Calculated properties

[BEEF-vdW] NaRbS2Zn (space group No. 156): calculated direct band gap = 0.947 eV
[SCAN] ClHNa2O (space group No. 99): calculated direct band gap = 4.598 eV
[HISS+SOC] Ag3SbSe3 (space group R3c): calculated direct band gap = 2.264 eV
[HSE06] LaN (space group No. 216): calculated direct band gap = 3.215 eV
[HSE06] rocksalt OSr (space group No. 225), +1.6% biaxial strain parallel to (001): calculated direct band gap = 4.865 eV [experiment: unstrained OSr (NaCl structure, Fm-3m): smallest direct gap 5.79 eV (2 K, at X)]
[DSH] O6SSiSr (space group No. 149): calculated direct band gap = 8.748 eV
[r2SCAN0] Mg2N2Zn (space group No. 139), -2.4% biaxial strain parallel to (100): calculated direct band gap = 2.170 eV
[HSE06] BrSbSr2 (space group No. 123): calculated direct band gap = 0.654 eV
[AM05] Pb2SSe (space group No. 166): calculated direct band gap = 0.433 eV [experiment: PbS0.5Se0.5 (alloy, Fm-3m): band gap 0.33 eV (300 K)]
[HSE06] pyrite-type CdO2, -1.2% biaxial strain parallel to (110): calculated direct band gap = 3.116 eV, energy relative to the unstrained structure = 1.958 meV atom⁻¹, average in-plane stress (σxx + σyy)/2 (tensile > 0) = -2.073 GPa
[revM06] CsPbBr3 (space group I4/mcm): calculated direct band gap = 4.103 eV
[PBEsol] AlBGaInP4 (space group No. 6), uniaxial strain ε = -3.6% along [001]: calculated direct band gap = 0.538 eV